Calculated properties

formula & symmetry & case & measured & method & remark & volume [Å³/atom] \\
\hline
rhombohedral Ti$_3$PtS$_8$ & R$\bar{3}$m & at 4.5 GPa & - & r2SCAN+D3(BJ) & - & 17.9 \\
A15 V3Pd & Pm-3n & +1.5% uniaxial strain along [111] & unstrained V3Pd (Pm-3n): volume = 14.07 Å³/atom (diffraction) & DFT-r2SCAN & - & 13.7 \\
tetragonal Sr$_2$TiPtO$_6$ & I4/m & - & - & DFT-r2SCAN & - & 12.2 \\
Heusler NbCo$_2$Al & Fm$\bar{3}$m & [001] axis strained uniaxially by -1% & - & DFT-PBEsol & - & 12.7 \\
hexagonal PbTe (lead(II) telluride) & P6$_3$/mmc & NiAs-type input structure & PbTe (Fm-3m): volume = 33.61 Å³/atom (298 K, diffraction) & DFT-r2SCAN & - & 35.5 \\
rhombohedral ordered Sn$_{0.5}$Ge$_{0.5}$Se$_{0.5}$Te$_{0.5}$ & R$\bar{3}$m & R$\bar{3}$m-type order, 25% pairs of dissimilar atoms & - & DFT-r2SCAN & - & 26.9 \\
cubic TiAu$_3$ & Pm$\bar{3}$m & - & - & DFT-HSE06 & - & 17.7 \\
hexagonal ZrWMo$_2$S$_8$ & P$\bar{6}$m2 & - & - & GFN1-xTB (tight binding) & doubtful: it relaxed to a cell whose proportions differ from the given one's by over 8% & 18.4 \\
tetragonal MoNi$_2$Ag & P4/mmm & - & - & PET-OMat-S (machine-learned potential) & - & 13.7 \\
hexagonal TiPdGe & P$\bar{6}$2m & [0001] axis strained uniaxially by +2.4% & unstrained TiPdGe (P-62m): volume = 15.52 Å³/atom (293 K, diffraction) & DFT-HSE06 & - & 15.5 \\
monoclinic LaAu$_2$AlO$_4$ & C2/m & - & - & SevenNet-l3i5 (machine-learned potential) & - & 15.2 \\
rhombohedral Rb$_2$KCu$_3$As$_2$ & R$\bar{3}$m & - & - & DFT-PBEsol & - & 25.7 \\
orthorhombic ordered Ti$_{0.75}$Hf$_{0.25}$C & Cmmm & (001) plane strained biaxially by -1% & - & DFT-PBEsol & - & 10.4 \\
tetragonal Zr$_5$Ru$_4$In & P4/mmm & - & - & mBEEF & - & 18.1 \\
tetragonal Cr$_2$Pt$_3$ & I4/mmm & - & - & DFT-PBEsol & - & 13.5 \\
tetragonal CrPt$_6$Mn & P4/mmm & - & - & revTPSS & - & 14.5 \\
monoclinic Ti$_7$Ga$_2$O$_6$ & C2/m & - & - & DFT-r2SCAN & - & 11.8 \\
monoclinic Ta$_2$W$_5$ & C2/m & (001) plane strained biaxially by +1% & - & DFT-r2SCAN & - & 16.6 \\
B2 IrAl & Pm$\bar{3}$m & [001] axis strained uniaxially by +0.75% & - & DFT-HSE06 & - & 13.4 \\
rhombohedral Sr$_2$BiSbO$_6$ & R$\bar{3}$ & at 4 GPa & - & DFT-r2SCAN & - & 14.4 \\
β-cristobalite silicon dioxide & I$\bar{4}$2d & - & SiO2 (P3221): volume = 12.54 Å³/atom (diffraction) & non-SCC DFTB (tight binding) & - & 14.1 \\
Br₆Cs₂KY & P4/mmm, #123 & ordered, space group P4/mmm, 67% unlike pairs & - & SevenNet-0+D3(BJ) (machine-learned potential) & - & 40.4 \\
Ca4SbSe2Cl & I4/mmm & - & - & BLYP & - & 29.3 \\
kyanite (Al$_2$SiO$_5$) & P$\bar{1}$ & (001) plane strained biaxially by -1% & unstrained Al2SiO5 (P-1): volume = 9.13 Å³/atom (diffraction) & DFT-r2SCAN & - & 9.0 \\